Y2PtSe in P6_3/mmc
functional: HSE06
theoretical band gap: 0.0 eV

Li4Ni3Ti3O7(TeO6)(TeO3) in Cm
functional: r²SCAN
theoretical band gap: 1.6 eV

austinite (calcium zinc arsenate hydroxide)
functional: DD-RSH-CAM with spin-orbit coupling
theoretical band gap: 7.1 eV

YCu2ScTe4 in P2/m
functional: HSE06
theoretical band gap: 0.7 eV

CaTi3O7 in Pnma
functional: DD-r2SCANH
theoretical band gap: 5.9 eV

Sr4Os6O19 in I23
functional: HSE06
theoretical band gap: 1.2 eV

copper cadmium germanium sulfide (Cu2CdGeS4) in I-42m
functional: r²SCAN
theoretical band gap: 0.8 eV
experiment: Cu2CdGeS4 (Pmn21): band gap = 2.04 eV (powder, external quantum efficiency edge)

chalcopyrite copper aluminum diselenide
functional: HSE06
theoretical band gap: 2.3 eV
experiment: band gap = 2.71 eV (chalcopyrite)

Ag2CdZn3Ga2S8 in P1
functional: HSE06
theoretical band gap: 2.7 eV

Nd2Co2In in Cmmm
functional: r²SCAN
remark: 4f levels left out
theoretical band gap: 0.0 eV

Be2PN3 in Cmc2_1
functional: DD-RSH-CAM
theoretical band gap: 7.3 eV

Cu2MgSiSeS3 in Cm
functional: TASK
theoretical band gap: 2.8 eV

Ca5PN5 in Pbcm
functional: HSE06
theoretical band gap: 2.9 eV

La2SeF4 in R-3m, start: HSE06
functional: GW (G0W0 from HSE06)
theoretical band gap: 5.7 eV

TiVPbC in P-3m1
functional: r²SCAN
theoretical band gap: 0.0 eV

Dy4Ni3Ir in Pmm2
functional: r²SCAN
remark: 4f levels left out
theoretical band gap: 0.0 eV